{"formula": "Cs2Zn2AsP", "sg": "P-6m2", "case": "1 + 1 superlattice", "xc": "PET-OMAD-S (machine-learned potential)", "bulk modulus [GPa]": 33}
{"formula": "MoWBC2", "sg": "Imm2", "case": "1 + 1 superlattice", "xc": "PET-MAD-S 1.6 (machine-learned potential)", "elastic Debye temperature [K]": 544.7}
{"formula": "tetragonal Pt₂Al", "sg": "No. 139", "xc": "WC", "density of states within about 0.4 eV of the Fermi level [states/eV per atom]": 0.351}
{"formula": "orthorhombic AlGaTe₃", "sg": "No. 25", "case": "superlattice, 2/2 stacking", "xc": "PBEsol", "hole mass (harmonic mean over directions) [m_e]": 0.328, "median energy of the optical transitions [eV]": 4.227}
{"formula": "ZrSnS2TeSe", "sg": "Cc", "case": "1 + 1 superlattice", "xc": "rVV10", "theoretical band gap [eV]": 0.00}
{"formula": "monoclinic Pd₂Pb₂SeS", "sg": "No. 7", "case": "superlattice, 2/2 stacking", "xc": "rMS-RPBEl", "density of states within about 0.4 eV of the Fermi level [states/eV per atom]": 0.295}
{"formula": "tetragonal CaNi₂GeSi", "sg": "No. 129", "xc": "PBEsol+DMFT", "largest lasting moment of a d shell in the paramagnet [μB]": 0.061, "largest instantaneous moment of a d shell [μB]": 0.981, "mass enhancement of the quasiparticles": 1.158}
{"formula": "MoPt2-type VPt₂", "sg": "No. 71", "measured": "formation enthalpy = -111.6 kJ/mol (direct synthesis calorimetry at 1473 K)", "xc": "r²SCAN", "energy of formation [eV per atom]": -0.60}
{"formula": "monoclinic Pt₂Cu₃Au₃", "sg": "No. 10", "case": "superlattice, 1/1 stacking", "xc": "PET-OMAD-S (machine-learned potential)", "volume [Å³ per atom]": 14.4}
{"formula": "CuSiAsS", "sg": "R3m", "xc": "r²SCAN", "energy of formation [eV per atom]": -0.37}
{"formula": "Cu3Al", "sg": "Pmmn", "xc": "r²SCAN", "volume [Å³ per atom]": 12.0}
{"formula": "orthorhombic Ti₄MnCr", "sg": "No. 65", "case": "superlattice, 1/1 stacking", "xc": "PBEsol", "density of states within about 0.4 eV of the Fermi level [states/eV per atom]": 1.524}
{"formula": "tetragonal Sc₄FeCo", "sg": "No. 97", "xc": "PBEsol", "energy of formation [eV per atom]": -0.18}
{"formula": "tetragonal LiBa₂CuO₄", "sg": "No. 123", "xc": "r²SCAN", "energy of formation [eV per atom]": -2.06}
{"formula": "tetragonal AgCuCdSnSe₂S₂", "sg": "No. 81", "case": "superlattice, 2/2 stacking", "xc": "r²SCAN", "volume [Å³ per atom]": 24.5}
{"formula": "CdBr₂", "case": "atomically thin sheet, bilayer, 180° twist, Br on top of Cd", "xc": "LDA", "binding energy of the two layers [J/m²]": 0.120}
{"formula": "Lu4Sb2BiAs", "sg": "R-3m", "case": "2 + 2 superlattice", "xc": "SOGGA11", "density of states within about 0.4 eV of the Fermi level [states/eV per atom]": 0.146}
{"formula": "TiWCoCu", "sg": "Pm", "xc": "r²SCAN", "remark": "doubtful", "volume [Å³ per atom]": 13.6}
{"formula": "rhombohedral Hf₃Nb₃Sn₂", "sg": "No. 155", "case": "superlattice, 1/1 stacking", "xc": "r²SCAN+D3(BJ)-ATM", "density of states within about 0.4 eV of the Fermi level [states/eV per atom]": 1.173}
{"formula": "Ta4WRu3", "sg": "P4/mmm", "xc": "HSE06", "density of states within about 0.4 eV of the Fermi level [states/eV per atom]": 0.642, "highest zone-centre vibration of the computed cell [cm⁻¹]": 219.3}
{"formula": "tetragonal Fe₃CoAl₄", "sg": "No. 123", "xc": "WC", "density of states within about 0.4 eV of the Fermi level [states/eV per atom]": 0.956, "spin polarisation near the Fermi level [%]": -49.78, "largest spin moment on one atom [μB]": 0.723}
{"formula": "tetragonal FePtNiCu", "sg": "No. 119", "xc": "r²SCAN+rVV10", "density of states within about 0.4 eV of the Fermi level [states/eV per atom]": 0.450, "spin polarisation near the Fermi level [%]": -42.66, "largest spin moment on one atom [μB]": 3.265}
{"formula": "monoclinic Ni₂GaSnAl", "sg": "No. 13", "case": "superlattice, 2/2 stacking", "xc": "PET-OMat-S (machine-learned potential)", "shear modulus (Hill average) [GPa]": 53.83, "Young's modulus (Hill average) [GPa]": 139.3, "Poisson's ratio (Hill average)": 0.294, "longitudinal speed of sound in a polycrystal [km/s]": 5.072, "transverse speed of sound in a polycrystal [km/s]": 2.740, "elastic Debye temperature [K]": 365.8}
{"formula": "rhombohedral MgZrO₃", "sg": "No. 161", "xc": "optB88-vdW", "remark": "doubtful", "mean electron mass [electron masses]": 1.70}